- CaTi2GeO6 [Fm-3m], at 6 GPa: DFT-PBEsol volume 11.0 Å3/atom
- NbRu [P4/mmm]: DFT-PBE density of states within about 0.2 eV of the Fermi energy 1.216 states/eV per atom, average band velocity magnitude at E_F 4.441 10⁵ m/s
- Ge3Si3C2 [P3m1]: DFT-PBEsol lattice parameter a 3.351 Å, c 12.40 Å, density ρ 4.491 g cm⁻³, nearest-neighbor distance averaged over all atoms 2.091 Å
- NiAu2O4 [I41/a], under biaxial strain of +0.5% in the (001) plane: DFT-PBE strain energy per atom 0.439 meV atom⁻¹, ⟨σ_∥⟩ (tension positive) 1.229 GPa
- GeZnO2 [R-3m]: DFT-PBEsol conduction-band effective mass 0.16 mₑ
- Gd2O2Te (gadolinium oxytelluride) [I4/mmm]: PBE0 maximum atom-resolved spin moment 6.852 μ_B
- WMoSi4 [P4/mmm], +2% uniaxial strain along [110]: DFT-PBEsol density of states within about 0.2 eV of the Fermi energy 0.085 states/eV per atom, strain energy per atom 7.258 meV atom⁻¹, uniaxial stress (tension positive) 8.622 GPa
- inverse Heusler Mn2CoAl [F-43m], +0.8% biaxial strain in the (001) plane: PBE0 (remark: doubtful) maximum atom-resolved spin moment 3.738 μ_B
- MgGeN2 (magnesium germanium nitride) [P3m1]: PBE0 calculated bandgap 2.06 eV [measured: MgGeN2 (Pna21): band gap = 4.28 eV (film, optical transmittance)]
- BaFeO3 [Pm-3m]: DFT (LDA) density of states within about 0.2 eV of the Fermi energy 0.243 states/eV per atom, spin polarization ratio near the Fermi energy -28.76 %, maximum atom-resolved spin moment 2.695 μ_B
- Ni2HgSi [P4/mmm]: DFT-PBE θ_D from elastic constants 278.7 K
- Ga3AlO6 [Cm], (001) plane strained biaxially by +3%, remaining dimensions unchanged: HSE06@PBE calculated bandgap 3.96 eV [measured: Al0.5Ga1.5O3 (alloy, monoclinic beta, C2/m): band gap = 5.15 eV (film, XPS energy loss onset)]
- Ta2HfN3 [P-6], in the Ta2NbN3 lattice: DFT (LDA) density of states within about 0.2 eV of the Fermi energy 0.223 states/eV per atom
- CaCH2O3Cl [C2/m], under biaxial strain of +2% in the (001) plane: DFT-PBEsol calculated bandgap 3.55 eV
- InAlPSb [Pmm2]: hybrid DFT (HSE06) calculated bandgap 0.75 eV
- La2PtAgGe2 [P-6m2]: PET-OMAD-S (machine-learned potential) volume 22.5 Å3/atom
- HfIrSi [P-62m]: revTPSS (remark: doubtful: it includes the strain energy of another functional's geometry) E_form -1.13 eV atom⁻¹
- MgCdZnO3 [P3m1]: MACE-MPA-0 (machine-learned potential) lowest optical phonon frequency at Γ (imaginary shown as negative) 58.90 cm^-1
- Fe5Mo3 [Im-3m], +3.6% biaxial strain in the (111) plane, other dimensions held: SevenNet-l3i5 (machine-learned potential) strain energy per atom 48.44 meV atom⁻¹, ⟨σ_∥⟩ (tension positive) 15.09 GPa
- B7N6P [I-4m2], under biaxial strain of +1.5% in the (001) plane: DFT-PBEsol calculated minimum direct band gap 1.004 eV
- Mg2HfGeO6 [R3]: DFT-PBE E_form -2.69 eV atom⁻¹
- LaScAl2O6 [P-3m1]: MACE-MPA-0+D3(BJ) (machine-learned potential) bulk modulus B_0 158 GPa
- Nb5N6 [P63/mcm], under biaxial strain of -1% in the (10-10) plane: DFT-PBE volume 11.0 Å3/atom [measured: unstrained Nb5N6 (P63/mcm): volume = 11.02 Å³/atom (diffraction)]
- ScAlO3 (scandium orthoaluminate) [R32]: PW91 (remark: doubtful: it includes the strain energy of another functional's geometry) E_form -3.30 eV atom⁻¹